Within GGA-PBEsol, TiNbN2 in P321, #150 is found to have a formation energy of -1.48 eV per atom.

Fe3Sn in Fm-3m, #225 was studied in r²SCAN+rVV10 (remark: doubtful: it includes the strain energy of another functional's geometry), where its formation energy equals 0.11 eV per atom.

HfSiO4 in P-4m2 was studied in GGA-PBEsol, where its formation energy equals -2.77 eV per atom. Experiment gives HfSiO4 (I41/amd) a formation enthalpy of -2050 kJ/mol, or -3.542 eV/atom (powder, 298 K, drop solution calorimetry).

Within GGA-PBE, Sr3YSi8 in R32, #155 is found to have a formation energy of -0.34 eV per atom.

AgMnGeO4 in P6222 was studied in PBE+U, where its formation energy equals -1.60 eV per atom.

Within PBE+D2, ordered Ga0.5Al0.5N in Cm, #8 (Cm order with 44% unlike pairs) (remark: doubtful: it includes the strain energy of another functional's geometry) is found to have a formation energy of -1.08 eV per atom.

Within GGA-PBE, Zn2LaTaN4 in I-4m2, #119 (remark: doubtful: it includes the strain energy of another functional's geometry) is found to have a formation energy of -0.73 eV per atom.

NaSr2OsS6 in Fm-3m was studied in LDA (remark: doubtful: it includes the strain energy of another functional's geometry), where its formation energy equals -0.87 eV per atom.

Within PBEsol+D3, ordered AlSe0.5S0.5 in P3m1, #156 (remark: doubtful: it includes the strain energy of another functional's geometry) is found to have a formation energy of -0.78 eV per atom.

Within r²SCAN, La2YAl3O9 in P-3m1, #164 is found to have a formation energy of -3.58 eV per atom.

MgSnO2 in P4mm, #99 was studied in PBE+D3(BJ), where its formation energy equals -1.78 eV per atom.

Sr2ZrGeO6 in Fm-3m, #225 was studied in GGA-PBE, where its formation energy equals -2.77 eV per atom.

Within optB88-vdW, NbCl5 (niobium pentachloride) in I4/m, #87 (remark: doubtful: it includes the strain energy of another functional's geometry) is found to have a formation energy of -1.42 eV per atom. In experiments on NbCl5 (C2/m), the formation enthalpy is -796 kJ/mol (298 K).

Within SevenNet-l3i5 (machine-learned potential), MgTiInC in P-6m2, #187 is found to have a formation energy of -0.24 eV per atom.

Within r²SCAN, tetragonal bilayer strontium ruthenate (remark: doubtful: it includes the strain energy of another functional's geometry) is found to have a formation energy of -2.26 eV per atom.

Within GGA-PBE, MoIrSiGe in Pmm2, #25 is found to have a formation energy of -0.18 eV per atom.